Calculated properties

[RPBE] HgZnSeTe in P3m1: volume = 31.3 Å³ per atom
[MACE-MPA-0+D3(BJ) (machine-learned potential)] Y4As2Se3 in P-6m2: volume = 27.0 Å³ per atom
[LDA] Al2AsSb in R3m: volume = 25.3 Å³ per atom
[PBE] AuGaSSe in R3m: volume = 19.3 Å³ per atom
[PBE] hexagonal CsMgCl3 in P63/mmc, -1.5% biaxial strain in the (0001) plane: volume = 29.1 Å³ per atom
[r²SCAN] intermetallic Ni3Cu3Al2 in Pmm2: volume = 11.5 Å³ per atom
[PET-OMAD-S (machine-learned potential)] HfTi2TaSi4 in Pmmm: volume = 15.3 Å³ per atom
[MACE-MPA-0+D3(BJ) (machine-learned potential)] Sc2GeSiO7 in Cm, +1.5% biaxial strain parallel to (001): volume = 12.3 Å³ per atom
[PBEsol] BaSrTi2O6 in Amm2: volume = 12.5 Å³ per atom
[PET-OMat-S (machine-learned potential)] intermetallic FeMn3 in Pmmm: volume = 11.2 Å³ per atom
[MACE-MPA-0 (machine-learned potential)] yttrium scandium aluminum nitride (YSc4AlN6) in P4mm, +1% biaxial strain parallel to (001): volume = 11.9 Å³ per atom
[TPSS] GeSiO4 in Cmmm: volume = 8.8 Å³ per atom
[PBEsol] cobalt(II) selenide in P63/mmc, uniaxial [0001] strain of +1.5%: volume = 14.1 Å³ per atom [expt.: unstrained CoSe (P63/mmc): volume = 15.12 Å³/atom (diffraction)]
[AM05] rubidium potassium gold oxide (Rb3K3Au2O2) in P-4m2: volume = 31.3 Å³ per atom
[PET-OMat-S (machine-learned potential)] indium gallium aluminum nitride (InGa3Al2N6) in Cm, +3% biaxial strain parallel to (001): volume = 12.5 Å³ per atom
[r²SCAN] indium gallium arsenide (In2GaAs3) in P3m1: volume = 26.6 Å³ per atom